Calculated properties

| Formula | Symmetry | Case | measured | Functional | Incompressibility [GPa] |
|---|---|---|---|---|---|
| LiMgBN2 | I-4m2 | - | - | r²SCAN | 86 |
| GdPt4In | F-43m | - | - | r²SCAN | 176 |
| CrBeB | P-62m | - | - | PBE | 244 |
| AgO2 | P4_2/mnm | - | - | PBE | 130 |
| rock-salt europium(II) selenide | Fm-3m | - | bulk modulus = 48 GPa (cubic) | r²SCAN | 46 |
| stannite-type CCdTS | - | - | - | r²SCAN | 72 |
| NiAs-type MoN | P63/mmc | - | MoN (P63mc): bulk modulus = 345 GPa (powder, synchrotron X-ray diffraction in a diamond anvil cell) | r²SCAN | 373 |
| Li3Co2GaO6 | P-3m1 | - | - | r²SCAN+U | 156 |
| AcCuSn | P6_3/mmc | - | - | r²SCAN | 66 |
| W2Re4BeB2 | Pbcn | - | - | r²SCAN | 363 |
| Li3Ba3Sn2Bi | P-6m2 | without spin polarization | - | r²SCAN | 27 |
| Cr4AlGeC2 | P-6m2 | - | - | r²SCAN | 116 |
| YbZr2O5 | Cmcm | - | - | r²SCAN | 156 |
| Ca2MgS3 | P-3m1 | - | - | r²SCAN+rVV10 | 68 |
| BaCaBe4N4 | P4/nbm | - | - | r²SCAN+rVV10 | 115 |
| CaMn2As2 | P-3m1 | - | - | r²SCAN | 58 |